Calculated properties

GGA-PBEsol predicts that BePbPAs in I212121 has a density of electronic states g(E) within roughly 0.2 eV on either side of the Fermi level of 0.049 states/eV per atom, a G_VRH of 38.25 GPa, a Young's modulus (Voigt–Reuss–Hill average) of 95.93 GPa, a Hill-averaged Poisson ratio of 0.254, a longitudinal sound velocity v_l (polycrystalline) of 4.335 km/s and a polycrystalline transverse sound velocity of 2.490 km/s.
GGA-PBEsol predicts that Ca2Mg2AsSe2Cl in Imm2, no. 44 has an E_form of -1.48 eV atom⁻¹.
r²SCAN predicts that Ni6Zn2N in Fm-3m has an electron-phonon coupling constant λ of 0.300 and a conduction-electron mean free path at room temperature of 5.896 nm.
When AuSn (P63/mmc) is measured, the formation enthalpy is -30.8 kJ/mol (solution calorimetry). AM05 predicts that AuSn in Pm-3m, no. 221 (remark: doubtful: it includes the strain energy of another functional's geometry) has an E_form of -0.05 eV atom⁻¹.
GGA-PBEsol gives Li2PtO3 in C2/m, no. 12 (+2.25% uniaxial strain along [100]) a V/N of 9.3 Å^3/atom.
MACE-MPA-0 (machine-learned potential) gives Zr2Al in I4/mcm, no. 140 (+4.5% uniaxial strain along [100]) a minimum optical phonon frequency ω_min at the Γ point (imaginary modes negative) of 43.05 cm^-1.
GGA-PBEsol predicts that Sc6AlN7 in Immm, no. 71 (-0.8% biaxial strain in the (001) plane) has a minimum optical phonon frequency ω_min at the Γ point (imaginary modes negative) of 135.3 cm^-1.
DFT-LDA gives Cs2Li4Br5Cl in I-42m, no. 121 an E_form of -1.91 eV atom⁻¹.
r²SCAN predicts that Sr2SnPbSi in Pm, no. 6 (+2.4% biaxial strain in the (010) plane) has an a of 4.274 angstrom, a b-axis lattice constant of 4.699 angstrom, a cell length c of 8.347 angstrom, a ρ of 5.418 g cm⁻³, a mean nearest-neighbour (NN) spacing of 2.998 angstrom and a shortest Pb nearest-neighbour distance of 2.736 angstrom.
vdW-DF3-opt2 gives Sr2CaAu3Si6 in C2/m, no. 12 a V/N of 21.1 Å^3/atom.
r²SCAN predicts that RbKNaAs in F-43m, no. 216 has an electron band mass of 0.14 m_e.
SevenNet-l3i5 (machine-learned potential) gives MgLaCo2P2 in P-3m1, no. 164 (remark: without LO-TO splitting) a highest-frequency Γ mode without LO–TO splitting of 345 cm^-1.
DD-PBE0 predicts that NaAlS2 in R3m, no. 160 has a calculated energy band gap of 3.72 eV.
When Cd0.6Zn0.4Te (alloy, F-43m) is measured, the band gap is 1.84 eV (film, 4.5 K, exciton photoluminescence plus binding energy). OFR2 gives ordered Cd0.6Zn0.4Te in R3m, no. 160 a calculated energy band gap of 0.89 eV.
PET-OMAD-S (machine-learned potential) predicts that Ti3Te in Pm-3n has a V/N of 16.9 Å^3/atom.
HSE gives Lu2Ti2O7 in C2/m, no. 12 (+3% uniaxial strain along [001]) a calculated energy band gap of 5.53 eV.
PET-OMAD-S (machine-learned potential) gives CuAgZnGeS4 in I-4, no. 82 an elastic constant C44 of 37.21 GPa, a Hill-averaged Poisson ratio of 0.344, a longitudinal sound velocity v_l (polycrystalline) of 4.869 km/s, a polycrystalline transverse sound velocity of 2.376 km/s and a Θ_D (elastic) of 295.4 K.
GGA-PBEsol gives ordered In0.5Al0.5As0.5Sb0.5 in Pmm2, no. 25 (remark: without LO-TO splitting) a highest-frequency Γ mode without LO–TO splitting of 331 cm^-1.
r2SCAN+rVV10 gives MgCu2B2 in I4/mmm, no. 139 an E_form of 0.09 eV atom⁻¹.
r²SCAN predicts that ordered Hf0.5Zr0.5GeO4 in I-4, no. 82 (remark: doubtful: it includes the strain energy of another functional's geometry) has an E_mix (ref. ZrGeO4 and HfGeO4, both I41/a) of 0.504 meV per atom.
Measurements on In0.2Ga0.8As (alloy, F-43m) find a band gap of 1.13 eV (film, 300 K, direct; epitaxial single crystal on (100) GaAs, n = 1e17-1e18 cm-3, electroreflectance). r²SCAN gives ordered In0.2Ga0.8As in I-4m2, no. 119 a calculated energy band gap of 0.65 eV.
r²SCAN gives In3Ga2AlP6 in Pmm2, no. 25 an electron band mass of 0.15 m_e.
GGA-PBEsol gives InCuHgSiS4 in I-4, no. 82 (remark: without LO-TO splitting) a highest-frequency Γ mode without LO–TO splitting of 495 cm^-1.
HSE06+D3(BJ) predicts that TiPt2Se4Te2 in P-3m1, no. 164 (+1% uniaxial strain along [11-20]) has a density of electronic states g(E) within roughly 0.2 eV on either side of the Fermi level of 0.173 states/eV per atom, a spin polarization ratio near the Fermi energy of 38.93 %, a max. atomic spin moment m_s of 0.512 μB, an elastic strain energy of -2.114 meV per atom and a σ_uniaxial (tensile > 0) of 0.727 GPa.
HSE predicts that CsNaLiF3 in I4mm, no. 107 (remark: doubtful: it includes the strain energy of another functional's geometry) has an E_mix (ref. CsNa2F3 and CsLi2F3, both Immm) of 11.47 meV per atom.
GGA-PBEsol gives AlIn3N2PAs in P1, no. 1 a V/N of 18.8 Å^3/atom.
PET-OMat-S (machine-learned potential) gives ordered Sn0.4Ge0.6 in R3m, no. 160 a Θ_D (elastic) of 252.2 K.
AM05 gives TiMo2Ru in Immm a density of electronic states g(E) within roughly 0.2 eV on either side of the Fermi level of 0.649 states/eV per atom and an average v_F of 5.579 10⁵ m/s.
r²SCAN predicts that ordered BeZn1.5Cd0.5SeTe2 in C2, no. 5 has a static dielectric constant of 10.3.
r2SCAN+D3(BJ) gives HfZrTiSe6 in P312, no. 149 an a of 6.407 angstrom, a cell length c of 6.138 angstrom, a ρ of 6.023 g cm⁻³ and a mean nearest-neighbour (NN) spacing of 2.598 angstrom.
HSE06+BSE predicts that GaAl4N5 in I4/m (at 16 GPa) has a n(589 nm) with excitonic effects of 2.292.
HSE predicts that Pt in Fm-3m, no. 225 has a density of electronic states g(E) within roughly 0.4 eV on either side of the Fermi level of 1.266 states/eV per atom.